According to DFT-r2SCAN, tetragonal MgHgS2 (space group P-4m2, #115) (remark: without LO-TO splitting) has a highest Γ-point phonon frequency of 349 1/cm.
According to PET-OMat-S (machine-learned potential), YIn3GaN5 (space group R3m) (remark: without LO-TO splitting) has a highest Γ-point phonon frequency of 614 1/cm.
According to DFT-PBEsol, SrO3 (space group Aea2) (+4.5% shear strain between [100] and [010]) (remark: without LO-TO splitting) has a highest Γ-point phonon frequency of 917 1/cm.
According to DFT-r2SCAN, orthorhombic Mo2Sn3Pb (space group Fmm2, #42) (remark: without LO-TO splitting) has a highest Γ-point phonon frequency of 212 1/cm.
According to DFT-r2SCAN, tetragonal BaWSe4 (space group I41/amd, #141) (+1% biaxial strain parallel to (001)) (remark: without LO-TO splitting) has a highest Γ-point phonon frequency of 320 1/cm.
At the MACE-MPA-0 (machine-learned potential) level, CaTi2S5 (space group C2) (remark: without LO-TO splitting) shows a highest Γ-point phonon frequency of 441 1/cm.
At the DFT-PBEsol level, Rb2ZrClI3Br2 (space group Cm) (+1% uniaxial strain along [001]) (remark: without LO-TO splitting) shows a highest Γ-point phonon frequency of 297 1/cm.
According to DFT-PBEsol, tetragonal SrMg2PAs (space group I4mm, #107) (remark: without LO-TO splitting) has a highest Γ-point phonon frequency of 334 1/cm.
At the DFT-r2SCAN level, D022 TaPd3 (space group I4/mmm) (-1.5% biaxial strain in the (001) plane) (remark: without LO-TO splitting) shows a highest Γ-point phonon frequency of 229 1/cm.
At the HISS level, monoclinic Pb5SnTe6 (space group C2/m, #12) (remark: without LO-TO splitting) shows a highest Γ-point phonon frequency of 110 1/cm.
In the lab, NiSi (Pnma) shows a highest zone-centre phonon of 398 cm⁻¹ (film, Raman scattering at room temperature). According to DFT (LDA), tetragonal nickel monosilicide (NiSi) (space group P4/nmm, #129) (keeping the PdSi lattice) (remark: without LO-TO splitting) has a highest Γ-point phonon frequency of 282 1/cm.
At the DFT-PBEsol level, rhombohedral strontium nitride chloride (Sr2NCl) (space group R-3m, #166) (remark: without LO-TO splitting) shows a highest Γ-point phonon frequency of 388 1/cm.
At the PET-OMat-S (machine-learned potential) level, monoclinic V5Ni (space group P2/m, #10) (+1.5% (001) biaxial strain, out-of-plane dimension fixed) (remark: without LO-TO splitting) shows a highest Γ-point phonon frequency of 275 1/cm.
According to PET-OMat-S (machine-learned potential), wurtzite cadmium selenide (+2% (10-10) biaxial strain, out-of-plane dimension fixed) (remark: without LO-TO splitting) has a highest Γ-point phonon frequency of 161 1/cm.
At the DFT-PBEsol level, hexagonal Ti4In3 (space group P6/mmm, #191) (remark: without LO-TO splitting) shows a highest Γ-point phonon frequency of 276 1/cm.
According to PET-OMat-S (machine-learned potential), trigonal Hf2CN4 (space group P-3m1, #164) (remark: without LO-TO splitting) has a highest Γ-point phonon frequency of 2083 1/cm.
At the DFT-PBEsol level, rhombohedral Si3Ge7 (space group R3m, #160) (remark: without LO-TO splitting) shows a highest Γ-point phonon frequency of 467 1/cm.
At the DFT (LDA) level, Ba2Zn2OSe2F2 (space group I4/mmm) (remark: without LO-TO splitting) shows a highest Γ-point phonon frequency of 353 1/cm.
At the DFT-r2SCAN level, hexagonal SrCdOTe (space group P63mc, #186) (keeping the SrZnOTe lattice) (remark: without LO-TO splitting) shows a highest Γ-point phonon frequency of 549 1/cm.
In the lab, unstrained CsBrF6 (R-3) shows a highest zone-centre phonon of 562 cm⁻¹ (powder, Raman). According to DFT-r2SCAN, CsBrF6 (space group R-3m) (+2.25% biaxial strain in the (11-20) plane, other dimensions held) (remark: without LO-TO splitting) has a highest Γ-point phonon frequency of 557 1/cm.
At the optB88-vdW level, rhombohedral BaCa2SeO6 (space group R-3, #148) (remark: without LO-TO splitting) shows a highest Γ-point phonon frequency of 604 1/cm.
According to DFT-HSE06, tetragonal AgAuSn4 (space group P4/mmm, #123) (remark: without LO-TO splitting) has a highest Γ-point phonon frequency of 134 1/cm.
At the PET-OMAD-S (machine-learned potential) level, tetragonal LaCu2Zn2 (space group I4/mmm, #139) (+2% biaxial strain parallel to (110)) (remark: without LO-TO splitting) shows a highest Γ-point phonon frequency of 185 1/cm.
According to SevenNet-l3i5 (machine-learned potential), VP2 (space group P6/mmm) (remark: without LO-TO splitting) has a highest Γ-point phonon frequency of 406 1/cm.
At the r2SCAN+D3(BJ) level, trigonal BaVPO6 (space group P312, #149) (remark: without LO-TO splitting) shows a highest Γ-point phonon frequency of 791 1/cm.
At the DFT-PBEsol level, cubic Tl2VF6 (space group Fm-3m, #225) (uniaxial [111] strain of -0.8%) (remark: without LO-TO splitting) shows a highest Γ-point phonon frequency of 580 1/cm.
At the DFT-r2SCAN level, rhombohedral Li2TaBiO6 (space group R3, #146) (+0.5% biaxial strain parallel to (0001)) (remark: without LO-TO splitting) shows a highest Γ-point phonon frequency of 789 1/cm.
Experiment gives unstrained BAs (zinc blende, F-43m) a highest zone-centre phonon of 698 cm⁻¹ (single crystal, 294 K, Raman spectroscopy). According to GFN1-xTB (tight binding), cubic BAs (space group F-43m) (+1.5% uniaxial strain along [001]) (remark: without LO-TO splitting) has a highest Γ-point phonon frequency of 696 1/cm.
At the optB88-vdW level, cubic La2Rh (space group Fm-3m, #225) (remark: without LO-TO splitting) shows a highest Γ-point phonon frequency of 108 1/cm.
According to DFT-r2SCAN, tetragonal B2PN (space group P-4m2, #115) (remark: without LO-TO splitting) has a highest Γ-point phonon frequency of 922 1/cm.
At the rVV10 level, SrZnAsI (space group R-3m) (on the lattice of CaZnAsI) (remark: without LO-TO splitting) shows a highest Γ-point phonon frequency of 203 1/cm.
According to PET-OMat-S (machine-learned potential), orthorhombic V2Mo (space group Fmmm, #69) (remark: without LO-TO splitting) has a highest Γ-point phonon frequency of 241 1/cm.